Simulation summary

trigonal Ga5InN6 (P3m1), +3% biaxial strain in the (0001) plane / HSE06@PBE / theoretical E_g (direct): 1.886 eV
orthorhombic Ca2O4Sn (Pbam) / GGA-PBEsol / theoretical E_g (direct): 2.842 eV [expt.: band gap = 5.05 eV]
trigonal AlBNP (P3m1) / GGA-PBE / cell volume per atom: 11.6 Å³ per atom
h-BN, +3% biaxial strain in the (0001) plane / HSE06@PBE / theoretical E_g (direct): 4.605 eV [expt.: BN (hexagonal (layered), P63/mmc): smallest direct gap = 6.42 eV (film, 300 K, photocurrent excitation spectroscopy)]
Se5S (P1) / r2SCAN+D3(BJ) (remark: doubtful) / m_h* (harmonic average over directions): 0.420 m0
β-NaS (P63/mmc), +3% biaxial strain in the (0001) plane, other dimensions held / PBE+D3(BJ) / theoretical E_g (direct): 1.341 eV
rock-salt TiN (Fm-3m), +0.75% biaxial strain in the (001) plane / LDA / softest optical mode frequency at q = 0 (negative if unstable): 531.5 cm-1
hexagonal B2Co3Gd (P6/mmm), -1.5% uniaxial strain along [0001] / SevenNet-l3i5 (machine-learned potential) / cell volume per atom: 11.0 Å³ per atom [expt.: unstrained B2Co3Gd (P6/mmm): volume = 11.29 Å³/atom (diffraction)]
zinc-blende ZnS (F-43m) / PET-OMat-S (machine-learned potential) / cell volume per atom: 20.2 Å³ per atom [expt.: volume = 20.51 Å³/atom (diffraction)]
K2AgVSe4 (Fddd), -2% biaxial strain in the (001) plane / GGA-PBE / theoretical E_g (direct): 1.053 eV
tetragonal AlO4P (I-4) / GGA-PBEsol / total energy with respect to the P3221 structure: -3.11 meV per atom
PbHfNP, sheet, -1.5% biaxial strain in its plane / MACE-MPA-0 (machine-learned potential) / strain energy per atom: 4.155 meV per atom / mean in-plane stress (σ_xx + σ_yy)/2 (negative in compression): -1.689 N/m
diamond-cubic Sn, at 1.5 GPa / LDA / a-axis lattice constant: 6.400 Å / density ρ: 6.017 g/cm³ / nearest-neighbor distance averaged over all atoms: 2.771 Å [expt.: Sn (gray tin, Fd-3m) at ambient pressure: density = 5.75 g/cm³; Sn (gray tin, diamond, Fd-3m) at ambient pressure: a = 6.46 Å (298 K)]
orthorhombic AsGaInSb (Pmm2) / GGA-PBE / density ρ: 5.301 g/cm³ / nearest-neighbor distance averaged over all atoms: 2.627 Å / a-axis lattice constant: 4.364 Å / cell length b: 4.400 Å / lattice parameter c: 6.220 Å / mean In-site bond distance (CN = 4): 2.755 Å
orthorhombic IrNiSi (Amm2) / GGA-PBEsol / electronic density of states near the Fermi level (within about 0.2 eV): 0.718 states/eV per atom
tetragonal KMnP (P4/nmm), at 4 GPa / GGA-PBE (remark: not the ground state) / cell volume per atom: 19.1 Å³ per atom [expt.: KMnP (P4/nmm) at ambient pressure: volume = 22.77 Å³/atom (diffraction)]
trigonal Ni7PdSi4 (P-3m1), at 5 GPa / GGA-PBE / a-axis lattice constant: 3.906 Å / lattice parameter c: 10.15 Å / density ρ: 7.792 g/cm³ / nearest-neighbor distance averaged over all atoms: 2.336 Å
monoclinic AgCLiO3 (Pm) / GGA-PBE / a-axis lattice constant: 3.316 Å / cell length b: 9.408 Å / lattice parameter c: 4.961 Å / density ρ: 3.840 g/cm³ / nearest-neighbor distance averaged over all atoms: 1.543 Å / β angle of the conventional unit cell: 102.3 degrees
tetragonal MoNbO9W (P4mm) / GGA-PBE / electronic density of states near the Fermi level (within about 0.4 eV): 0.326 states/eV per atom
tetragonal AuC2GaMn6 (P4/mmm), +1% biaxial strain in the (100) plane / optB88-vdW / electronic DOS g(E_F): 0.675 states/eV per atom / spin polarization P close to the Fermi level: -44.49 % / largest on-site spin moment: 3.013 Bohr magnetons
orthorhombic PtSi (Pnma) / GGA-PBE / electronic density of states near the Fermi level (within about 0.2 eV): 0.234 states/eV per atom
trigonal Au2O4PtSn (P-3m1) / WC / cell volume per atom: 14.9 Å³ per atom
hexagonal ReS4Ti (P-6m2), at 2 GPa / rev-vdW-DF2 / cell volume per atom: 17.5 Å³ per atom
tetragonal MgO2Zn (P4/mmm) / GGA-PBEsol / softest optical mode frequency at q = 0 (negative if unstable): 185.3 cm-1 / average ε_∞: 4.275 / static refractive index n(0) averaged over directions: 2.068 / birefringence n_∥ − n_⊥ relative to the optic axis: 0.002
orthorhombic Hf3N8Ti5 (Pmmm) / LDA (VWN) / electronic density of states near the Fermi level (within about 0.4 eV): 0.418 states/eV per atom
monoclinic GeO8SiSn2 (C2/m) / HSE / theoretical band gap E_g: 3.59 eV
Ti3WSi4 (Pm) / PET-OMAD-S (machine-learned potential) / ΔH_f: -0.68 eV per atom
cubic CoMnTe (F-43m) / LDA / ΔH_f: 0.03 eV per atom
orthorhombic LaNaO6Zr2 (Imm2), +1% uniaxial strain along [010] / PET-MAD-S 1.6 (machine-learned potential) / strain energy per atom: 0.980 meV per atom / tension-positive uniaxial stress: 2.308 GPa
SnGe2Te3 (P4/mmm), at 2 GPa / r²SCAN / cell volume per atom: 27.6 Å³ per atom
trigonal CGePb2 (P3m1) / GGA-PBEsol / density ρ: 8.455 g/cm³ / nearest-neighbor distance averaged over all atoms: 2.446 Å / a-axis lattice constant: 4.046 Å / lattice parameter c: 13.83 Å / first-shell ⟨d⟩ at the Pb site: 2.479 Å
orthorhombic Nb3O8Ti (Cmmm), -1.5% uniaxial strain along [010] / GGA-PBE / a-axis lattice constant: 6.808 Å / cell length b: 6.805 Å / lattice parameter c: 5.996 Å / density ρ: 5.436 g/cm³ / nearest-neighbor distance averaged over all atoms: 2.003 Å / d_min(Ti–first shell): 1.939 Å